Calculations on LaScO2Se (Cmcm) with DFT-PBEsol yield a volume per atom of 18 Å^3/atom.

Calculations on HfAu5 (C2/m) with PET-OMAD-S (machine-learned potential) yield a volume per atom of 17 Å^3/atom.

With DFT-PBEsol, we obtain for Mn$_3$Fe$_3$Co (R3m) (remark: not the ground state) a volume per atom of 10 Å^3/atom.

With r²SCAN+D3(BJ), we obtain for AgSCO$_3$F$_3$ (R$\bar{3}$) a volume per atom of 14 Å^3/atom. Experimentally, it has a volume of 14.78 Å³/atom (100 K, diffraction).

Calculations on Al$_2$PAs (P$\bar{1}$) with hybrid DFT (HSE06) yield a volume per atom of 17 Å^3/atom.

With DFT (r2SCAN), we obtain for CaCuTeF (P4/nmm) a volume per atom of 19 Å^3/atom.

With DFT-PBEsol, we obtain for NiCu (Pmma) a volume per atom of 11 Å^3/atom.

Calculations on YInSeS$_2$ (Cm) with PET-MAD-S 1.6+D3(BJ) (machine-learned potential) yield a volume per atom of 27 Å^3/atom.

With DFT-PBEsol, we obtain for Sc2GaAlN4 (P1) (remark: doubtful: it relaxed to a cell whose proportions differ from the given one's by over 8%) a volume per atom of 10 Å^3/atom.

With PET-OMat-S (machine-learned potential), we obtain for Ir$_3$PtAl$_4$ (Pmmm) a volume per atom of 14 Å^3/atom.

Calculations on FeSbTe (Pnma) with hybrid DFT (HSE06) (remark: not the ground state; doubtful: it relaxed to a cell whose proportions differ from the given one's by over 8%) yield a volume per atom of 30 Å^3/atom.

With DFT-PBEsol, we obtain for Bi$_2$Sb$_2$AsP$_3$ (Cm) a volume per atom of 24 Å^3/atom.